La2PtZn2 (C2/m)
functional: DFT (r2SCAN)
reflectivity at 450 nm: 46 %
reflectivity at 550 nm: 56 %
reflectivity at 633 nm: 67 %
reflectivity at 650 nm: 68 %

C15H15Br2Cu2N3O3 (P-1)
functional: r²SCAN+rVV10
mean atomic volume: 10.2 Å³ per atom

LaYZn2Ga2 (P3m1)
functional: DFT (r2SCAN)
plasma energy ħω_p: 2.14 eV
root mean square (RMS) electron velocity on the Fermi surface: 5.14 ×10⁵ m/s
ρ·λ: 58.8 ×10⁻¹⁶ Ω m²
lowest plasma frequency ωp: 1.13 eV
maximum plasma energy ħω_p: 2.49 eV
resistivity scaling figure of merit ρλ for the best axis: 44.8 ×10⁻¹⁶ Ω m²

Mg3V2Al18 (Fd-3m)
functional: DFT (r2SCAN)
mean atomic volume: 16.5 Å³ per atom

SrAgSeF (P4/nmm)
functional: GW (G0W0 from r²SCAN)
calculated electronic band gap: 2.42 eV

KRu(PO4)2 (P-1)
functional: DFT (r2SCAN)
number of electrons in occupied 2p states per O atom: 4.9
mean energy of the filled oxygen 2p states measured from the valence band edge: -3.19 eV

Pd2Au8Zn (C2/m)
functional: DFT (r2SCAN)
interband contribution to ε2 at 3 eV: 8.5
interband contribution to ε2 at 5 eV: 5.1

Zr3MoRh2 (P-3m1)
functional: DFT (r2SCAN)
unscreened Drude plasma frequency ħω_p: 3.59 eV
minimum unscreened plasma energy over polarizations: 3.27 eV
position of the lowest plasmon resonance: 12.05 eV
plasmonic figure of merit −ε′/ε″ at 633 nm: 0.09
solar energy absorption of an opaque layer: 39 %
visible transmittance T_vis at a film thickness of 10 nm: 20 %

RbTlHgCl6 (P312)
functional: r²SCAN+rVV10 shifted to the HSE06 gap
refractive index for 589 nm light polarised normal to the c axis: 1.86
nc(589 nm): 1.84

NiRh3In4 (I4/mmm)
functional: DFT (r2SCAN)
unscreened Drude plasma frequency ħω_p: 5.05 eV
minimum unscreened plasma energy over polarizations: 4.16 eV
position of the lowest plasmon resonance: 12.11 eV
plasmonic figure of merit −ε′/ε″ at 633 nm: 0.13
solar energy absorption of an opaque layer: 44 %
visible transmittance T_vis at a film thickness of 10 nm: 36 %

Zr2Pd3 (I4/mmm)
functional: DFT (r2SCAN)
density of states at the Fermi energy: 0.59 per eV per atom

InTe (P-6m2)
functional: hybrid DFT (HSE06)
calculated smallest direct band-gap energy Eg,dir: 1.02 eV
calculated Eg^SOC: 0.91 eV
calculated direct band gap with SOC: 0.91 eV
expt.: InTe (I4/mcm): band gap 0.22 eV (polycrystal, optical absorption); InTe (tetragonal TlSe-type, I4/mcm): band gap 0.4 eV (77 K, scanning tunnelling spectroscopy)

Ca2Cu4Zn3Al (P-4m2)
functional: DFT (r2SCAN)
hyperbolic bandwidth: 0.00 eV
mean imaginary dielectric constant ε₂ due to interband transitions at wavelengths of 800 to 2500 nm: 45

Na3TbAc2S6 (C2/m)
functional: r²SCAN+rVV10
mh at 25° to [001]: 1.4 m_e
hole effective mass along b: 2.6 m_e
effective hole mass 10° away from the [101] direction: 3.1 m_e

CaMnGa4 (Pmma)
functional: DFT (r2SCAN)
resistivity–mean free path product along the worst axis: 31.4 ×10⁻¹⁶ Ω m²

Sr2Si2Se5 (P21/c)
functional: r²SCAN+rVV10
me*: 1.20 m_e

C2H6Ag2N12 (C2/c)
functional: hybrid DFT (HSE06)
calculated smallest direct band-gap energy Eg,dir: 1.95 eV
calculated Eg^SOC: 1.71 eV

PtGeSe (Pca21)
functional: DFT (r2SCAN)
number of electrons in occupied 5d states per Pt atom: 8.8
mean energy of the filled platinum 5d states measured from the valence band edge: -3.58 eV
number of electrons in occupied 4s states per Ge atom: 1.5
mean energy of the filled germanium 4s states measured from the valence band edge: -8.31 eV
number of electrons in occupied 4p states per Ge atom: 2.5
mean energy of the filled germanium 4p states measured from the valence band edge: -3.44 eV

Th2Fe2In (Cmmm)
functional: DFT (r2SCAN)
partial DOS of Th 6d states at EF per eV and Th atom: 0.72
partial DOS of Th 5f states at EF per eV and Th atom: 0.22
partial DOS of Fe 3d states at EF per eV and Fe atom: 0.62
partial DOS of In 5s states at EF per eV and In atom: 0.036
partial DOS of In 5p states at EF per eV and In atom: 0.55

CaMgPt2Ge2 (P-3m1)
functional: DFT (r2SCAN)
number of electrons in occupied 5d states per Pt atom: 9.2
Pt 5d-band center vs. EF (occupied states): -3.66 eV
number of electrons in occupied 4s states per Ge atom: 1.6
Ge 4s-band center vs. EF (occupied states): -9.07 eV
number of electrons in occupied 4p states per Ge atom: 3.3
Ge 4p-band center vs. EF (occupied states): -3.52 eV

HfTi2Mn9 (C2/m)
functional: DFT (r2SCAN)
density of states at the Fermi energy: 0.58 per eV per atom

Ti2CoPd9 (P4/mmm)
functional: DFT (r2SCAN)
number of electrons in occupied 3d states per Ti atom: 2.6
Ti 3d-band center vs. EF (occupied states): -2.55 eV
number of electrons in occupied 3d states per Co atom: 7.5
Co 3d-band center vs. EF (occupied states): -2.81 eV
number of electrons in occupied 4d states per Pd atom: 9.3
Pd 4d-band center vs. EF (occupied states): -3.01 eV

beta-PbO2 (P42/mnm)
functional: DFT (r2SCAN)
partial DOS of Pb 6s states at EF per eV and Pb atom: 0.004
partial DOS of Pb 6p states at EF per eV and Pb atom: 0.001
partial DOS of O 2p states at EF per eV and O atom: 0.060

PdSnS (Pca21)
functional: DFT (r2SCAN)
effective mass of electrons along the crystallographic c axis: 0.16 m_e
electron effective mass me* along the a direction: 0.19 m_e
electron m* (∥ b): 0.26 m_e

CaPd2F11 (I4/mcm)
functional: DFT (r2SCAN)
density of states at the Fermi energy: 0.68 per eV per atom

Rb2Ag2SnCl6 (C2/m)
functional: hybrid DFT (HSE06)
calculated smallest direct band-gap energy Eg,dir: 3.13 eV
calculated Eg^SOC: 3.10 eV
calculated direct band gap with SOC: 3.10 eV

HfVCo (Amm2)
functional: DFT (r2SCAN)
magnetization M: 0.00 Bohr magnetons per atom

AsS (C2/m)
functional: r²SCAN+rVV10
number of electrons in occupied 4s states per As atom: 1.8
mean energy of the filled arsenic 4s states measured from the valence band edge: -11.28 eV
number of electrons in occupied 4p states per As atom: 2.9
number of electrons in occupied 3p states per S atom: 4.4
mean energy of the filled sulfur 3p states measured from the valence band edge: -4.15 eV

VO(S2O7)(SO4) (P-1)
functional: r²SCAN+rVV10
μ0M: 0.058 T

BaYSe2F (P4/mmm)
functional: hybrid DFT (HSE06)
calculated electronic band gap: 2.37 eV

Ba2Yb(BO3)2Cl (P21/m)
functional: DFT (r2SCAN)
electron effective mass me* along the a direction: 8.1 m_e
electron m* (∥ b): 9.5 m_e

S4I2O15 (P1)
functional: r²SCAN+rVV10
electron DOS mass mde: 7.4 m_e
effective conduction band density of states (300 K): 5.1e+20 cm⁻³
E_CB2 − E_CB1: 0.34 eV
valence-band hole effective mass: 5.1 m_e
hole DOS effective mass: 3.9 m_e
VB effective density of states at 300 K: 1.9e+20 cm⁻³